Relaxed structures from a DFT study of W on Zr's site in ZrSiO4 (I41/amd)

They can include metastable forms and reference structures, such as a clean host or a free molecule. Learned potentials proposed many of the starting structures, and made any amorphous part.

A periodic cell (O168Si42WZr41, charge +2), relaxed in r2SCAN:
252
Lattice="-13.2452 0 5.988 -6.6226 -13.2452 0 3.3113 3.3113 14.9701" pbc="T T T"
O -4.691 -8.278 0.3
Si -3.319 -4.975 0.748
O -6.623 -12.704 1.147
O -6.624 -10.21 1.197
O -9.936 -12.799 1.823
O -3.334 -6.206 1.811
O -3.309 -3.756 1.821
Si -6.623 -11.515 2.249
Si -6.622 -5.041 2.249
Zr -3.311 -1.656 2.243
O -7.789 -8.278 2.549
O -5.464 -8.278 2.549
O -5.408 -1.68 2.662
O -1.214 -1.631 2.661
O -12.022 -11.578 3.32
O -7.847 -11.54 3.301
O -7.846 -5.018 3.301
O -5.399 -5.016 3.3
Zr -9.936 -11.597 3.745
Si -6.626 -8.278 3.719
Zr -9.935 -4.959 3.745
Zr -3.306 -4.959 3.743
Si -6.623 -1.669 3.742
O -9.916 -9.487 4.16
O -9.917 -7.069 4.158
O -3.335 -7.069 4.157
O -9.932 -2.875 4.168
O -3.31 -2.873 4.161
O -3.313 -0.436 4.162
O -13.274 -9.497 4.823
O -6.626 -9.494 4.775
O -13.275 -7.066 4.822
O -6.626 -7.061 4.775
O -6.624 -2.892 4.809
O -6.623 -0.444 4.808
O 0.002 -0.418 4.808
Zr -13.249 -11.597 5.242
Zr -6.622 -11.589 5.242
Si -9.933 -8.277 5.249
Zr -13.249 -4.967 5.243
Zr -6.62 -4.967 5.242
Si -9.935 -1.653 5.24
Si -3.311 -1.655 5.237
O -17.797 -11.567 5.674
O -15.349 -11.589 5.66
O -11.153 -11.581 5.661
O -8.715 -11.588 5.656
O -11.153 -4.974 5.661
O -8.713 -4.968 5.657
O -4.529 -4.967 5.655
O -2.091 -4.971 5.656
O -15.442 -8.277 6.339
O -11.164 -8.277 6.304
O -8.712 -8.276 6.314
O -4.542 -8.279 6.311
O -8.715 -1.654 6.312
O -4.532 -1.657 6.308
O -2.09 -1.652 6.308
O -11.158 -1.643 6.31
Si -16.565 -11.581 6.737
Si -9.933 -11.586 6.735
Zr -13.252 -8.278 6.729
Zr -6.623 -8.277 6.742
Si -9.931 -4.968 6.735
Si -3.31 -4.968 6.731
Zr -13.243 -1.65 6.748
Zr -6.62 -1.658 6.74
O -6.623 -10.367 7.15
O -13.258 -10.364 7.16
O -13.256 -6.185 7.158
O -6.616 -6.188 7.151
O -6.617 -3.751 7.161
O -13.245 -3.741 7.163
O -6.624 0.441 7.157
O 0.001 0.441 7.159
O -9.932 -10.365 7.806
O -16.579 -10.348 7.798
O -9.931 -6.187 7.807
O -3.311 -6.186 7.807
O -3.308 -3.751 7.807
O -9.935 -3.745 7.804
O -9.936 0.448 7.813
O -3.311 0.439 7.807
Si -13.247 -11.585 8.233
Si -6.622 -11.585 8.232
Zr -9.931 -8.276 8.241
Zr -3.309 -8.279 8.234
Si -13.245 -4.965 8.234
Si -6.617 -4.971 8.233
Zr -9.929 -1.654 8.232
Zr -3.309 -1.654 8.225
Zr -16.517 -8.278 8.268
O -12.028 -8.274 8.646
O -12.03 -1.63 8.648
O -14.46 -8.275 8.66
O -7.837 -8.276 8.66
O -5.402 -8.274 8.659
O -7.839 -1.653 8.659
O -5.4 -1.658 8.658
O -1.219 -1.658 8.658
O -14.47 -11.58 9.303
O -12.027 -11.587 9.305
O -18.645 -11.537 9.289
O -14.468 -4.972 9.303
O -12.025 -4.964 9.307
O -7.837 -4.971 9.305
O -5.399 -4.972 9.314
O -1.218 1.663 9.305
O 1.22 1.66 9.304
Zr -16.553 -11.597 9.732
Zr -9.933 -11.587 9.728
Si -13.231 -8.274 9.734
Si -6.619 -8.275 9.735
Zr -9.931 -4.966 9.726
Zr -3.31 -4.967 9.723
Si -6.619 -1.656 9.732
Si 0 -1.658 9.732
Si -13.243 -1.642 9.73
O -16.578 -9.487 10.145
O -9.936 -9.495 10.156
O -9.933 -7.056 10.157
O -3.309 -7.049 10.156
O -9.935 -2.874 10.151
O -3.31 -2.886 10.154
O -9.938 -0.435 10.156
O -3.31 -0.438 10.157
O -13.241 -9.494 10.802
O -6.615 -9.493 10.81
O -13.24 -7.054 10.803
O -6.62 -7.057 10.812
O -13.244 -2.866 10.797
O -6.619 -2.876 10.808
O -6.617 -0.437 10.806
O -0.004 -0.439 10.808
Zr -13.242 -11.586 11.228
Si -16.564 -8.278 11.236
Si -9.934 -8.275 11.23
Si -3.31 -8.271 11.219
Zr -13.239 -4.963 11.231
Zr -6.621 -4.967 11.224
Si -9.936 -1.658 11.227
Si -3.311 -1.663 11.217
Zr 0 1.657 11.223
O -17.776 -11.588 11.646
O -15.337 -11.585 11.648
O -11.142 -4.965 11.657
O -8.695 -4.965 11.657
O -4.528 -4.967 11.692
O -2.095 -4.967 11.693
O 2.09 1.65 11.654
O -4.529 1.659 11.654
O -2.088 1.661 11.655
O -15.34 -8.278 12.297
O -11.149 -8.274 12.308
O -8.712 -8.276 12.302
O -4.519 -8.256 12.31
O -11.152 -1.659 12.304
O -8.713 -1.66 12.298
O -4.52 -1.678 12.308
O -2.102 -1.678 12.308
Si -16.557 -11.588 12.723
Zr -13.244 -8.276 12.728
Zr -6.628 -8.281 12.725
Si -9.918 -4.966 12.725
Si -3.312 -4.967 12.748
Zr -13.245 -1.654 12.727
Zr -6.63 -1.652 12.723
Zr 0.007 -1.652 12.723
Si -3.309 1.67 12.722
O -13.245 -3.746 13.149
O -13.242 -10.371 13.151
O -6.613 -10.367 13.154
O -13.245 -6.185 13.151
O -6.573 -6.19 13.167
O -6.573 -3.744 13.166
O -6.612 0.431 13.152
O -0.007 0.432 13.154
O -16.558 -10.369 13.797
O -9.929 -10.371 13.809
O -9.906 -6.18 13.806
O -9.906 -3.752 13.807
O -9.93 0.437 13.796
O -3.309 0.442 13.796
O -3.312 -6.129 13.918
O -3.312 -3.805 13.918
Zr -9.931 -8.279 14.224
Zr -3.311 -8.321 14.188
Si -13.242 -4.966 14.222
Si -6.55 -4.967 14.219
Zr -9.932 -1.653 14.222
Zr -3.311 -1.613 14.187
Si -6.618 1.654 14.222
Si 0.001 1.655 14.223
O -14.464 -8.275 14.647
O -7.83 -8.276 14.645
O -7.83 -1.659 14.643
O -12.021 -8.275 14.652
O -5.382 -8.255 14.658
O -12.022 -1.659 14.65
O -5.381 -1.679 14.657
O -1.24 -1.678 14.656
O -14.458 -4.966 15.306
O -12.017 -4.967 15.292
O -7.738 -4.968 15.323
O -5.245 -4.967 15.271
O -5.396 1.644 15.296
O -1.22 1.646 15.296
O -7.837 1.652 15.296
O 1.223 1.665 15.296
Si -13.244 -8.277 15.72
Si -6.615 -8.27 15.72
Zr -9.93 -4.969 15.704
W -3.314 -4.967 15.718
Si -6.614 -1.666 15.718
Zr -9.934 1.654 15.717
Zr -3.311 1.651 15.731
O -16.554 -9.496 16.148
O -9.929 -9.504 16.149
O -9.923 -7.057 16.144
O -9.922 -2.886 16.145
O -3.311 -0.54 16.117
O -9.929 -0.443 16.143
O -3.312 -3.035 16.166
O -13.246 -9.497 16.794
O -13.245 -7.058 16.799
O -6.601 -7.039 16.783
O -13.244 -2.877 16.797
O -6.6 -2.898 16.781
O -6.622 -0.451 16.796
Si -9.931 -8.279 17.216
Zr -13.25 -4.968 17.213
Si -9.93 -1.663 17.215
Zr -6.626 1.651 17.213
Zr -6.669 -4.968 17.251
O -11.17 -4.97 17.637
O -8.73 -4.97 17.648
O -8.714 1.649 17.643
O -4.527 1.632 17.633
O -15.346 -8.257 18.298
O -11.152 -8.277 18.288
O -11.151 -1.661 18.288
O -8.711 -1.671 18.29
Zr -13.238 -8.283 18.711
Si -9.962 -4.971 18.717
Si -9.935 1.641 18.71
O -6.628 2.878 19.136
O -13.294 -6.19 19.154
O -13.295 -3.744 19.153
O -9.935 0.434 19.794
O -9.935 2.869 19.784
Si -13.32 -4.966 20.207
O -12.037 -1.657 20.631

A periodic cell (O168Si42WZr41, atomic moments summing to 1.9 μB), relaxed in r2SCAN:
252
Lattice="-13.2452 0 5.988 -6.6226 -13.2452 0 3.3113 3.3113 14.9701" pbc="T T T"
O -4.601 -8.28 0.352
Si -3.31 -4.967 0.744
O -6.621 -12.826 1.17
O -6.621 -10.418 1.166
O -9.934 -12.81 1.822
O -3.312 -6.188 1.817
O -3.309 -3.752 1.823
Si -6.622 -5.039 2.215
Zr -3.311 -1.66 2.245
Si -6.622 -11.624 2.256
O -7.82 -8.293 2.653
O -5.432 -8.291 2.653
O -5.402 -1.665 2.668
O -1.218 -1.663 2.671
O -12.027 -11.592 3.318
O -7.843 -11.606 3.322
O -7.837 -5.016 3.304
O -5.406 -5.017 3.305
Zr -9.937 -11.594 3.743
Zr -9.927 -4.968 3.738
Zr -3.315 -4.968 3.737
Si -6.622 -1.665 3.738
Si -6.626 -8.293 3.767
O -9.925 -9.497 4.164
O -9.927 -7.065 4.162
O -3.324 -7.066 4.162
O -9.929 -2.878 4.167
O -3.314 -2.879 4.166
O -3.312 -0.439 4.167
O -13.26 -9.5 4.816
O -6.625 -9.514 4.819
O -13.258 -7.065 4.817
O -6.626 -7.074 4.822
O -6.622 -2.887 4.807
O -6.622 -0.445 4.812
O 0.001 -0.446 4.817
Zr -13.248 -11.597 5.238
Zr -6.623 -11.607 5.248
Si -9.938 -8.281 5.241
Zr -13.245 -4.968 5.238
Zr -6.62 -4.971 5.228
Si -9.932 -1.658 5.239
Si -3.311 -1.659 5.24
O -17.78 -11.594 5.666
O -15.34 -11.59 5.665
O -11.156 -11.583 5.66
O -8.716 -11.587 5.662
O -11.151 -4.974 5.662
O -8.711 -4.971 5.659
O -4.531 -4.967 5.66
O -2.092 -4.971 5.661
O -15.391 -8.276 6.317
O -11.163 -8.28 6.307
O -8.718 -8.282 6.314
O -4.537 -8.283 6.313
O -11.152 -1.659 6.311
O -8.712 -1.658 6.31
O -4.532 -1.66 6.31
O -2.09 -1.66 6.311
Si -16.559 -11.592 6.738
Si -9.937 -11.588 6.733
Zr -13.262 -8.281 6.728
Si -9.93 -4.97 6.733
Si -3.311 -4.966 6.735
Zr -13.243 -1.665 6.735
Zr -6.621 -1.663 6.736
Zr -6.626 -8.283 6.753
O -13.252 -10.37 7.158
O -6.625 -10.375 7.163
O -13.248 -6.194 7.16
O -6.622 -6.191 7.16
O -13.241 -3.755 7.161
O -6.622 -3.753 7.156
O -6.625 0.434 7.159
O 0.001 0.431 7.164
O -16.569 -10.371 7.81
O -9.936 -10.368 7.807
O -9.93 -6.19 7.806
O -3.313 -6.188 7.804
O -9.931 -3.751 7.806
O -3.31 -3.748 7.811
O -9.933 0.433 7.81
O -3.313 0.436 7.798
Si -13.248 -11.591 8.231
Zr -16.549 -8.276 8.234
Zr -9.94 -8.278 8.235
Zr -3.311 -8.277 8.235
Si -13.243 -4.975 8.234
Si -6.621 -4.969 8.232
Zr -9.932 -1.66 8.232
Zr -3.31 -1.656 8.233
Si 0.001 1.651 8.237
O -14.468 -8.283 8.654
O -12.032 -8.281 8.652
O -7.845 -8.282 8.663
O -5.406 -8.28 8.661
O -12.024 -1.662 8.659
O -7.842 -1.666 8.655
O -5.404 -1.659 8.656
O -1.215 -1.662 8.658
O -18.648 -11.607 9.312
O -14.469 -11.585 9.302
O -12.029 -11.588 9.302
O -14.464 -4.975 9.305
O -12.023 -4.974 9.307
O -7.84 -4.969 9.305
O -5.402 -4.967 9.305
O -1.22 1.656 9.307
O 1.222 1.658 9.307
Zr -16.555 -11.594 9.733
Zr -9.936 -11.589 9.726
Si -13.246 -8.282 9.729
Si -6.625 -8.279 9.737
Zr -9.928 -4.968 9.731
Zr -3.31 -4.97 9.737
Si -13.244 -1.665 9.731
Si -6.624 -1.658 9.73
Si 0.005 -1.659 9.731
O -3.312 -7.066 10.135
O -3.31 -0.43 10.121
O -16.573 -9.497 10.151
O -9.937 -9.495 10.154
O -9.935 -7.058 10.155
O -9.931 -2.878 10.155
O -3.311 -2.874 10.175
O -9.931 -0.439 10.156
O -13.247 -9.5 10.801
O -6.615 -9.497 10.81
O -13.248 -7.062 10.8
O -6.63 -7.059 10.808
O -13.242 -2.884 10.803
O -6.615 -2.876 10.806
O -6.644 -0.431 10.792
O 0.022 -0.432 10.794
Si -16.562 -8.281 11.229
Si -9.935 -8.277 11.229
Si -3.312 -8.264 11.229
Zr -13.243 -4.972 11.229
Zr -6.608 -4.968 11.233
Si -9.929 -1.659 11.229
Si -3.31 -1.628 11.222
Zr -6.623 1.652 11.226
Zr 0 1.653 11.229
O -4.526 -5.029 11.646
O -2.095 -5.028 11.647
O -4.531 1.657 11.65
O -17.777 -11.591 11.657
O -15.34 -11.581 11.651
O -11.145 -4.97 11.656
O -8.702 -4.968 11.656
O -2.092 1.659 11.65
O 2.094 1.66 11.653
O -15.34 -8.28 12.297
O -11.155 -8.274 12.301
O -8.714 -8.275 12.3
O -4.524 -8.236 12.313
O -11.151 -1.661 12.3
O -8.71 -1.661 12.301
O -4.548 -1.558 12.265
O -2.072 -1.56 12.265
Zr -13.246 -8.28 12.724
Zr -6.625 -8.274 12.73
Si -9.922 -4.969 12.726
Si -3.311 -4.918 12.732
Zr -13.243 -1.664 12.727
Zr -6.61 -1.651 12.724
Zr -0.009 -1.651 12.724
Si -9.933 1.657 12.728
Si -3.311 1.661 12.725
O -13.243 -6.19 13.149
O -13.241 -3.753 13.149
O -6.635 0.442 13.145
O 0.012 0.443 13.145
O -13.244 -10.367 13.151
O -6.62 -10.365 13.153
O -6.594 -6.187 13.165
O -6.573 -3.749 13.158
O -3.312 -3.568 13.566
O -16.557 -10.37 13.803
O -9.933 -10.362 13.795
O -9.919 -6.186 13.803
O -9.92 -3.752 13.802
O -9.931 0.436 13.799
O -3.311 0.455 13.81
O -3.312 -6.054 13.919
Zr -9.934 -8.283 14.225
Zr -3.311 -8.263 14.223
Si -13.239 -4.971 14.224
Si -6.556 -4.966 14.237
Zr -9.929 -1.657 14.221
Zr -3.31 -1.658 14.203
Si -6.624 1.657 14.222
Si 0.003 1.658 14.222
O -14.464 -8.278 14.646
O -12.026 -8.278 14.649
O -7.84 -8.275 14.648
O -12.022 -1.667 14.645
O -7.844 -1.659 14.648
O -5.409 -1.639 14.637
O -1.21 -1.641 14.636
O -5.4 -8.28 14.65
O -14.46 -4.968 15.295
O -12.017 -4.97 15.294
O -7.791 -4.963 15.303
O -5.335 -4.97 15.324
O -7.843 1.656 15.296
O -5.406 1.654 15.296
O -1.216 1.654 15.296
O 1.222 1.655 15.296
Si -13.245 -8.278 15.721
Si -6.621 -8.279 15.721
Zr -9.925 -4.97 15.713
Si -6.62 -1.655 15.715
Zr -3.311 1.631 15.719
Zr -9.933 1.655 15.724
W -3.313 -5.077 15.863
O -9.935 -9.506 16.144
O -9.93 -7.062 16.145
O -9.93 -2.88 16.145
O -3.312 -2.936 16.088
O -9.934 -0.439 16.145
O -16.556 -9.497 16.16
O -3.31 -0.472 16.151
O -13.254 -9.497 16.795
O -13.239 -7.06 16.795
O -6.615 -7.059 16.794
O -13.248 -2.877 16.796
O -6.618 -2.876 16.789
O -6.623 -0.439 16.794
Si -9.935 -8.286 17.214
Zr -13.257 -4.969 17.221
Zr -6.636 -4.964 17.217
Si -9.934 -1.66 17.217
Zr -6.621 1.654 17.215
O -11.162 -4.97 17.64
O -8.721 -4.972 17.641
O -4.531 1.647 17.638
O -8.712 1.655 17.643
O -11.154 -8.282 18.289
O -15.345 -8.237 18.3
O -11.153 -1.661 18.29
O -8.713 -1.662 18.29
Zr -13.245 -8.276 18.716
Si -9.946 -4.971 18.712
Si -9.933 1.662 18.714
O -13.294 -3.749 19.145
O -6.624 2.875 19.138
O -13.275 -6.188 19.152
O -9.933 0.44 19.786
O -9.933 2.886 19.782
Si -13.315 -4.967 20.223
O -12.019 -1.658 20.635

A periodic cell (O168Si42WZr41, charge -2), relaxed in r2SCAN:
252
Lattice="-13.2452 0 5.988 -6.6226 -13.2452 0 3.3113 3.3113 14.9701" pbc="T T T"
O -4.559 -8.281 0.366
Si -3.307 -4.962 0.746
O -6.621 -10.496 1.135
O -6.621 -12.879 1.188
O -9.937 -12.82 1.821
O -3.3 -6.168 1.829
O -3.309 -3.741 1.82
Si -6.622 -11.656 2.249
Si -6.622 -5.027 2.205
Zr -3.31 -1.66 2.247
O -7.867 -8.215 2.715
O -5.383 -8.214 2.717
O -5.399 -1.654 2.674
O -1.221 -1.677 2.679
O -12.028 -11.599 3.319
O -7.84 -11.625 3.325
O -7.834 -5.008 3.307
O -5.41 -5.01 3.308
Zr -9.933 -11.589 3.739
Zr -9.925 -4.976 3.734
Zr -3.318 -4.976 3.736
Si -6.621 -1.661 3.74
Si -6.626 -8.277 3.759
O -9.936 -9.505 4.176
O -9.958 -7.053 4.184
O -3.293 -7.052 4.185
O -9.928 -2.88 4.166
O -3.316 -2.88 4.17
O -3.31 -0.438 4.172
O -13.251 -9.503 4.813
O -6.625 -9.511 4.808
O -13.248 -7.062 4.814
O -6.626 -7.072 4.848
O -6.621 -2.884 4.808
O 0.001 -0.452 4.82
O -6.621 -0.443 4.816
Zr -13.247 -11.592 5.238
Zr -6.623 -11.599 5.239
Si -9.946 -8.281 5.242
Zr -13.244 -4.973 5.238
Zr -6.62 -4.977 5.225
Si -9.929 -1.66 5.237
Si -3.31 -1.66 5.24
O -17.763 -11.62 5.655
O -15.332 -11.592 5.672
O -11.158 -11.59 5.664
O -8.717 -11.59 5.665
O -11.151 -4.964 5.667
O -8.709 -4.968 5.663
O -4.532 -4.963 5.666
O -2.091 -4.961 5.671
O -15.358 -8.271 6.302
O -11.161 -8.287 6.319
O -8.722 -8.283 6.314
O -4.531 -8.284 6.316
O -11.145 -1.667 6.311
O -8.709 -1.662 6.308
O -4.531 -1.66 6.312
O -2.09 -1.661 6.313
Si -16.557 -11.602 6.739
Si -9.937 -11.59 6.733
Zr -13.272 -8.282 6.735
Zr -6.627 -8.28 6.744
Si -9.93 -4.97 6.734
Si -3.312 -4.964 6.74
Zr -13.244 -1.671 6.726
Zr -6.621 -1.664 6.735
O -13.247 -10.379 7.16
O -6.626 -10.373 7.162
O -13.243 -6.192 7.164
O -6.622 -6.19 7.169
O -13.241 -3.759 7.163
O -6.621 -3.751 7.159
O -6.623 0.428 7.165
O 0.001 0.432 7.164
O -16.57 -10.392 7.819
O -9.937 -10.374 7.81
O -9.931 -6.189 7.808
O -3.313 -6.187 7.807
O -9.928 -3.753 7.81
O -3.313 -3.746 7.816
O -9.929 0.421 7.808
O -3.314 0.433 7.798
Si -13.248 -11.595 8.234
Zr -16.581 -8.279 8.223
Zr -9.944 -8.28 8.232
Zr -3.313 -8.276 8.237
Si -13.242 -4.975 8.237
Si -6.621 -4.967 8.236
Zr -9.935 -1.662 8.234
Zr -3.311 -1.658 8.238
Si 0 1.654 8.234
O -14.467 -8.284 8.655
O -12.027 -8.283 8.665
O -7.847 -8.283 8.661
O -5.408 -8.282 8.662
O -12.02 -1.678 8.667
O -7.843 -1.67 8.655
O -5.406 -1.659 8.659
O -1.216 -1.659 8.659
O -18.651 -11.627 9.315
O -14.467 -11.591 9.306
O -12.028 -11.591 9.304
O -14.459 -4.966 9.312
O -12.02 -4.974 9.308
O -7.84 -4.965 9.308
O -5.401 -4.963 9.306
O -1.22 1.656 9.304
O 1.221 1.662 9.303
Zr -16.56 -11.589 9.732
Si -13.253 -8.282 9.728
Si -6.628 -8.279 9.734
Zr -9.926 -4.969 9.735
Zr -3.309 -4.972 9.75
Si -13.244 -1.671 9.733
Si -6.626 -1.658 9.732
Si 0.005 -1.656 9.732
Zr -3.313 1.652 9.727
O -3.313 -7.072 10.132
O -3.31 -0.432 10.116
O -16.562 -9.504 10.165
O -9.935 -9.498 10.158
O -9.933 -7.059 10.158
O -9.928 -2.88 10.16
O -3.31 -2.87 10.182
O -9.929 -0.44 10.158
O -13.249 -9.5 10.804
O -6.622 -9.499 10.806
O -13.249 -7.064 10.804
O -6.634 -7.06 10.804
O -13.241 -2.886 10.81
O -6.616 -2.875 10.806
O -6.653 -0.429 10.789
O 0.03 -0.426 10.788
Si -16.556 -8.28 11.23
Si -9.934 -8.279 11.23
Si -3.313 -8.267 11.232
Zr -13.246 -4.973 11.232
Zr -6.6 -4.969 11.24
Si -9.927 -1.658 11.231
Si -3.31 -1.624 11.231
Zr -6.624 1.652 11.228
Zr 0 1.654 11.23
O -4.526 -5.041 11.639
O -2.095 -5.041 11.638
O -17.776 -11.595 11.659
O -15.338 -11.585 11.656
O -11.147 -4.971 11.656
O -8.706 -4.968 11.658
O -4.531 1.654 11.651
O -2.094 1.654 11.651
O 2.094 1.662 11.651
O -15.338 -8.285 12.307
O -11.155 -8.276 12.299
O -8.714 -8.277 12.301
O -4.533 -8.244 12.3
O -11.15 -1.659 12.3
O -8.709 -1.659 12.303
O -4.56 -1.525 12.252
O -2.06 -1.525 12.253
Zr -13.247 -8.279 12.726
Zr -6.62 -8.269 12.732
Si -9.926 -4.969 12.728
Si -3.31 -4.93 12.742
Zr -13.243 -1.663 12.726
Zr -6.605 -1.653 12.726
Zr -0.014 -1.653 12.726
Si -9.934 1.655 12.729
Si -3.312 1.656 12.729
O -6.628 -10.367 13.148
O -6.641 0.446 13.144
O 0.017 0.445 13.142
O -13.244 -10.365 13.152
O -13.243 -6.189 13.153
O -6.606 -6.183 13.162
O -13.239 -3.751 13.153
O -6.581 -3.75 13.153
O -3.311 -3.517 13.456
O -16.557 -10.371 13.803
O -9.935 -10.359 13.789
O -9.929 -6.189 13.799
O -9.93 -3.747 13.796
O -9.933 0.435 13.8
O -3.312 0.455 13.816
O -3.311 -6.087 13.884
Zr -9.934 -8.282 14.229
Zr -3.312 -8.244 14.242
Si -13.239 -4.969 14.228
Si -6.571 -4.963 14.246
Zr -9.929 -1.66 14.223
Zr -3.309 -1.677 14.222
Si -6.626 1.658 14.222
Si 0.002 1.658 14.221
O -14.465 -8.28 14.649
O -12.028 -8.28 14.648
O -5.417 -8.304 14.639
O -12.024 -1.663 14.643
O -7.85 -1.653 14.649
O -5.421 -1.625 14.63
O -1.199 -1.627 14.63
O -7.848 -8.276 14.652
O -14.464 -4.966 15.292
O -12.021 -4.969 15.298
O -7.826 -4.957 15.286
O -5.38 -4.967 15.338
O -7.847 1.66 15.293
O -5.41 1.659 15.296
O -1.216 1.657 15.293
O 1.219 1.653 15.294
Si -13.246 -8.278 15.722
Si -6.624 -8.287 15.721
Zr -9.916 -4.969 15.724
Si -6.624 -1.647 15.717
Zr -3.31 1.629 15.718
Zr -9.934 1.657 15.724
W -3.314 -5.104 15.916
O -9.938 -9.507 16.144
O -9.936 -7.067 16.147
O -9.934 -2.869 16.143
O -3.313 -2.885 16.055
O -9.937 -0.432 16.148
O -16.556 -9.499 16.157
O -3.31 -0.435 16.171
O -13.252 -9.497 16.794
O -13.236 -7.06 16.793
O -6.614 -7.077 16.801
O -13.251 -2.873 16.793
O -6.634 -2.853 16.799
O -6.625 -0.424 16.788
Si -9.937 -8.288 17.216
Zr -13.259 -4.97 17.226
Zr -6.605 -4.966 17.205
Si -9.936 -1.654 17.219
Zr -6.62 1.656 17.218
O -11.164 -4.967 17.647
O -8.722 -4.97 17.638
O -8.713 1.655 17.642
O -4.532 1.657 17.643
O -11.155 -8.285 18.291
O -15.338 -8.244 18.289
O -11.157 -1.661 18.288
O -8.716 -1.65 18.291
Zr -13.25 -8.271 18.72
Si -9.939 -4.97 18.711
Si -9.933 1.663 18.715
O -13.29 -3.751 19.141
O -6.618 2.872 19.136
O -13.262 -6.186 19.15
O -9.936 0.433 19.777
O -9.932 2.882 19.782
Si -13.301 -4.965 20.232
O -12.016 -1.656 20.637
